DFT results

| Crystal | Space group | System | Functional | Remark | Bulk modulus [GPa] | expt. |
|---|---|---|---|---|---|---|
| B3V3N8 | P-6 | - | PET-OMAD-S (machine-learned potential) | - | 211 | - |
| cuprite (Cu2O) | - | - | PBE | doubtful | 107 | bulk modulus 112 GPa (cuprite, simple cubic, quoted earlier experiment) |
| TiPdSn | No. 216 | same cell size and shape as HfPdSn | PET-MAD-S 1.6 (machine-learned potential) | - | 89 | - |
| Zr2VN3 | No. 164 | - | PET-OMat-S (machine-learned potential) | - | 236 | - |
| CaGeMoO6 | No. 149 | - | PBE | - | 103 | - |
| CaPbSn2O6 | No. 123 | - | r2SCAN | - | 171 | - |
| SnC7 | No. 215 | - | PBE | - | 265 | - |
| NaSbSe2 | No. 166 | - | WC | - | 39 | - |